Computed values

We ran PBEsol+DMFT on WTiZrTe6 in #149 and found that its calculated electronic band gap is 0.00 eV. We ran r²SCAN on the (110) surface of NiCuZnAl in P4mm (8.2 Å film) and found that its electronic density of states near the Fermi level (within about 0.2 eV) is 0.376 states/eV per atom. We ran GGA-PBEsol on a germanium-on-bismuth substitution (Ge(Bi)) in BiAgMg in #129 (1 out of 8) and found that its electronic density of states near the Fermi level (within about 0.4 eV) is 0.236 states/eV per atom. We ran HSE on a neutral hafnium-site vacancy (V(Hf)) in Ni4ZrHf in #216 (supercell size: 24 atoms) and found that its electronic density of states near the Fermi level (within about 0.4 eV) is 0.559 states/eV per atom. We ran r²SCAN+D3(BJ) on a two-dimensional (2D) nanosheet of SbSeCl (remark: doubtful) and found that its CBM depth below vacuum is 4.39 eV. When a tantalum-on-tungsten substitution (Ta(W)) (site 2 of 3) in MoW5V6 in #12 (1 out of 10) is calculated with r²SCAN, the substitutional energy is 0.25 eV. We ran r²SCAN on a (11-20) slab of TaTiCN in #160 (6.1 Å thick film) and found that its workfunction is 3.76 eV. We ran r²SCAN on Sn2PdZr6 in #157 and found that its lattice constant a is 8.015 Å and its cell length c is 3.574 Å. When an aluminum-on-germanium substitution (Al(Ge)) (site 2 of 3) in SrBaGe3 in #15 (1 out of 18) is calculated with r²SCAN, the lattice constant a is 4.971 Å, the lattice constant b is 26.96 Å, the cell length c is 4.226 Å, the average bond length at the dopant site (3 nearest neighbors) is 2.498 Å and the volumetric strain based on volume per atom is -1.167 %. We ran r²SCAN on a neutral germanium-site vacancy (V(Ge)) (site 2 of 12) in Ge3Si in #8 (supercell size: 64 atoms) and found that its mean radial shift ⟨Δr⟩ of the defect's first neighbours (negative if inward) is -0.227 Å and its maximum host-atom displacement is 0.288 Å. We ran r²SCAN on a (11-20) slab of RhSrF6 in #166 (3.6 Å thick film) and found that its CBM depth below vacuum is 6.84 eV. When a (101) slab of scheelite-type lutetium vanadate in #88 (4.5 Å thick film) is calculated with SevenNet-0 (machine-learned potential), the surface energy σ is 0.57 J/m². When MoW3S2Se6 in #8 is calculated with HSE06+D3(BJ), the calculated width of the largest electronic gap close to EF is 1.450 eV and the calculated electronic gap between occupied and empty levels is 1.450 eV. When a (100) surface slab of NiCo2W (thickness ≈ 9 Å, indexed as {110} in the underlying tetragonal cell) is calculated with r²SCAN, the electronic density of states near the Fermi level (within about 0.2 eV) is 1.303 states/eV per atom. We ran rev-vdW-DF2 on a (100) slab of RuLa2Ca in #12 (18.8 Å thick film) and found that its electronic density of states near the Fermi level (within about 0.2 eV) is 0.775 states/eV per atom. When Bi2LiNa4Cs in #156 is calculated with PET-MAD-S 1.6+D3(BJ) (machine-learned potential), the ΔHf is -0.49 eV atom⁻¹. We ran PET-MAD-S 1.6 (machine-learned potential) on Pd3As2 in #72 and found that its softest optical mode frequency at q = 0 (negative if unstable) is 36.16 1/cm. When InGa3AsPSb2 in I212121 is calculated with vdW-DF3-opt2 (remark: doubtful: it includes the strain energy of another functional's geometry), the alloy formation enthalpy from the P-4m2 parent compounds InGa3P2Sb2 and InGa3As2Sb2 is -0.042 meV/atom. When a neutral scandium-on-hafnium antisite (Sc(Hf)) in HfScN2 in #194 (supercell size: 32 atoms) is calculated with GGA-PBEsol, the electronic density of states near the Fermi level (within about 0.4 eV) is 0.250 states/eV per atom. Experimentally, SnBa3O (Pm-3m) has a volume of 32.34 Å³/atom (diffraction). We ran GGA-PBEsol on antiperovskite SnBa3O in #221 and found that its V/N is 31.8 Å^3/atom. When Ga substituting for Mg in Rb3MgH5 in I4/mcm (1 in 4) is calculated with HSE, the calculated width of the largest electronic gap close to EF is 3.906 eV and the calculated electronic gap between occupied and empty levels is 0.000 eV. We ran r²SCAN+SOC on the (110) surface of MoRh in P4/mmm (5.8 Å film) and found that its surface energy σ is 3.14 J/m². When neutral interstitial sulfur (S(i)) in VMo3S3Te5 in #1 (24-atom cell, chemical potentials of the pure elements) is calculated with HSE (remark: doubtful: it includes the strain energy of another functional's geometry), the defect formation enthalpy ΔHf is 0.97 eV. We ran r²SCAN on ZrYGe in #139 and found that its electronic density of states near the Fermi level (within about 0.2 eV) is 1.068 states/eV per atom.